With GLLB-SC, we obtain for MgHg₃S₃Se (Pm, No. 6) an effective mass of electrons of 0.08 m₀.

Calculations on spinel In₂CdSe₄ (Fd3̄m, No. 227) with DFT-PBEsol yield a ΔHf of -0.52 eV per atom.

With rSCAN, we obtain for MgCd₃Cu₂O₆ (P3m1, No. 156) (+0.8% biaxial strain in the (0001) plane) a DOS within ~0.4 eV of EF of 0.272 states/eV per atom.

With DFT-PBE, we obtain for Cu2InScO4 (P-31m) (+3% uniaxial strain along [0001], other dimensions held) a mh* (harmonic average over directions) of 2.900 m₀, a strain energy of 11.39 meV atom⁻¹ and an applied uniaxial stress (σ > 0 for tension) of 9.011 GPa.

With DFT (LDA), we obtain for Sn₄C₃Ge (R3m, No. 160) (+2.4% biaxial strain in the (0001) plane) a cell volume per atom of 18.3 Å^3/atom.

With DFT-PBE, we obtain for Cd₂BeS₂Se (P3m1, No. 156) a second-order elastic constant C33 of 125.7 GPa, a second-order elastic constant C44 of 15.77 GPa and a mh* (harmonic average over directions) of 0.327 m₀.

With DFT (r2SCAN), we obtain for ZrVN₂ (P4/mmm, No. 123) (remark: doubtful) an electron spin polarization in an energy window around EF of 52.03 % and a maximum site-projected spin moment of 1.743 μ_B.

With DFT-PBEsol, we obtain for MnFePt₃Ni₃ (P4̄m2, No. 115) a net magnetization of 1.19 μB per atom.

Calculations on Cs₂NaAlCl₆ (Fm3̄m, No. 225) (-2% biaxial strain in the (001) plane) with PBE+D3(BJ) yield an effective mass of electrons of 0.44 m₀.

Calculations on KYSn₂O₆ (P4/mmm, No. 123) with MACE-MPA-0 (machine-learned potential) yield a Hill-averaged shear modulus GH of 87.69 GPa, a VRH-averaged elastic modulus E of 220.8 GPa, a second-order elastic constant C11 of 279.8 GPa, a second-order elastic constant C12 of 72.85 GPa, a second-order elastic constant C13 of 91.48 GPa and a second-order elastic constant C33 of 308.8 GPa.

Calculations on GeGaSbS4 (I-4m2) with DFT-PBEsol yield a ΔHf of -0.27 eV per atom.

Calculations on Hf₂SnSiO₈ (I4̄m2, No. 119) (+4.5% biaxial strain in the (100) plane) with DFT-PBEsol yield a cell volume per atom of 12.6 Å^3/atom.

With DFT-PBE, we obtain for Hf₂Pd (I4/mmm, No. 139) a DOS within ~0.2 eV of EF of 0.642 states/eV per atom, an average Fermi velocity of 4.540 10⁵ m/s, an unscreened plasma energy averaged over polarisation directions of 4.582 eV, an in-plane Drude plasma frequency of 4.625 eV, an intraband plasma energy for polarisation parallel to the c axis of 4.496 eV and a direction-averaged ρλ of 12.35 10⁻¹⁶ Ω m².

When PtZn (P4/mmm) is measured, a = 2.864, c = 3.51 Å (diffraction). Calculations on L10 PtZn with DFT-PBE yield a lattice constant a of 2.877 Å, a cell length c of 3.534 Å, a density of 14.79 g/cc, a mean nearest-neighbor separation of 2.694 Å, a shortest bond length from Pt to its first coordination sphere of 2.694 Å and a longest Pt–neighbour distance in the first coordination sphere of 2.877 Å.

Calculations on Pb₂MgS₂Se (P3̄m1, No. 164) with DFT-PBEsol (remark: doubtful: the gap is so narrow that the bands may be inverted) yield a mh* (harmonic average over directions) of 0.233 m₀.

With DFT (LDA), we obtain for TaNbRu₆ (P4/mmm, No. 123) (-0.8% biaxial strain in the (001) plane) (remark: doubtful) a strain energy of 2.418 meV atom⁻¹.